First-principles data

formula & symmetry & case & theory & result & measured \\
\hline
K2 Pt1 Te2 & Cmc21, orthorhombic & - & r2SCAN+rVV10 & net spin moment 0.00 μB per atom & - \\
HgGaSbTe & R3m & - & HSE06 & BTE-calculated a-axis lattice thermal conductivity κ_L at T = 300 K at the HSE06 level 3.10 W/(m K); HSE06-BTE κ_l ∥ b at 300 K 3.10 W/(m K); κ_L along c at 300 K (HSE06, phonon BTE) 1.95 W/(m K); phonon MFP at 50% of cumulative κ_L at 300 K from the HSE06 Boltzmann transport equation 22.5 nm; orientation-averaged phonon thermal conductivity at 300 K excluding phonon-isotope scattering (BTE with the HSE06 hybrid functional) 2.74 W/(m K); 4ph share of the total scattering rate of heat-carrying phonons at 300 K (HSE06 phonon BTE) 24.0 % & - \\
Rh3Bi2S2 & C2/m & - & G0W0@r2SCAN & hot-electron lifetime at 2 eV (G0W0) 6.7 fs; electron IMFP at 2 eV (G0W0) 2.5 nm; electron IMFP at 5 eV (G0W0) 1.87 nm; G0W0 hole lifetime at 2 eV 4.2 fs; G0W0 hole inelastic mean free path at 2 eV 0.6 nm & - \\
Ag1 As2 In3 Te2 & P-4m2, tetragonal & - & r2SCANh & calculated direct gap E_g^dir 0.49 eV; D_calc 5.75 g/cc; signed distance to the hull of all other phases (positive above) 12 meV/atom & - \\
P3 Y4 & R-3m, rhombohedral & - & rev-vdW-DF2 & D_calc 4.33 g/cc; signed distance to the hull of all other phases (positive above) 23 meV/atom; density of states at the Fermi level 0.28 per eV per atom & - \\
herzenbergite (SnS) & - & - & HSE06, on the structure from optB88-vdW & ion-clamped dielectric constant from the HSE06 hybrid functional 11.83 & electronic permittivity 19 (single crystal, along b, 300 K, oscillator fit to polarised far-infrared reflectivity) \\
Ba1 N2 Zr1 & P4/nmm, tetragonal & - & PBEsol, with HSE06's band energies & acoustic phonon contribution to electron resistivity (to the nearest 5%) 10 %; electron momentum relaxation time 16 fs; μ_e (best axis, full e–ph matrix elements) 140 cm2/V·s; absolute value of the Seebeck coefficient S at n = 10¹⁸ cm⁻³ (n-type, same model) 410 μV/K; DOS effective mass m*_d of electrons with HSE06 band energies 0.94 m0; electron mobility perpendicular to the c axis in a tetragonal, trigonal or hexagonal crystal 140 cm2/V·s & - \\
AuCu3-type ThSn3 & Pm-3m & - & r2SCAN+rVV10, for the best-conducting or the mean polarisation & E_pl of the lowest plasmon mode (best-conducting or average polarization) 14.23 eV & - \\
Cl9 In2 Ta3 & C2/m, monoclinic & - & HSE06 & calculated energy band gap 1.72 eV & - \\
Zn2SeS & P-4m2 & - & r2SCANh, of the electrons alone, at long wavelengths & birefringence magnitude 0.001; refractive index (RI) 2.371 & - \\
Os1 Se2 Th3 & C2/m, monoclinic & - & r2SCAN & bulk modulus 74 GPa & - \\
Hf1 Sb1 Ti1 & I4/mmm, tetragonal & (110)-oriented surface & r2SCAN & E_vac − E_F 3.27 eV & - \\